Simulation summary

| Formula | Symmetry | Case | Method | Average volume per atom [Å3/atom] | measured |
|---|---|---|---|---|---|
| GdMgAu5 | I-4m2 | - | r2SCAN | 19 | - |
| NbAl₃ | I4/mmm | - | r2SCAN | 16 | - |
| LaMgIn | P-62m | - | r2SCAN | 29 | - |
| Na2Tl3MnO4 | P1 | - | r2SCAN | 19 | - |
| Rb₂NaInF₆ | C2/c | - | r2SCAN | 18 | - |
| BaHg₂Zn₂ | I4/mmm | - | r2SCAN | 25 | - |
| La₂RhI₂ | R-3m | - | PBE | 38 | - |
| NiBO3 | Cmcm | - | r2SCAN+U | 10 | - |
| PbHgF4 | Fddd | - | r2SCAN | 16 | - |
| Sb4Te2Se | R-3m | - | PBE | 32 | - |
| La₂PdAs₂ | P6₃/mmc | - | r2SCAN+rVV10 | 25 | - |
| Li₂ZnTiO₄ | Pm | - | HSE06 | 11 | - |
| LiAsO3 | R3c | no spin | HSE06 | 8 | LiAsO3 (R-3): volume 9.48 Å³/atom (diffraction) |
| NaBeAs | P4/nmm | - | PBE | 18 | NaBeAs (P63/mmc): volume 18.85 Å³/atom (diffraction) |
| Sr2ClF3 | P-3m1 | - | r2SCAN | 17 | - |
| Sr3Fe4CrO12 | C2 | - | r2SCAN+U | 15 | - |
| CuGaGeS4 | I-4 | - | r2SCAN | 20 | - |
| KNaSi₂O₅ | P2₁ | - | r2SCAN | 15 | KNaSi2O5 (P21/c): volume 14.52 Å³/atom (diffraction) |
| ScMn₆Ga₄Ge₂ | P6/mmm | - | r2SCAN | 15 | - |
| KCO2F | Pna21 | - | PBE0 | 17 | - |
| EuNb₂Si₂C | P4/mmm | - | r2SCAN | 18 | - |
| La₂Os₂I | P6₃/mmc | - | r2SCAN+rVV10 | 29 | - |
| Ti6IrSb | Pm-3 | - | PBE | 17 | - |
| Fe₈O₉ | R-3 | - | r2SCAN+U | 11 | - |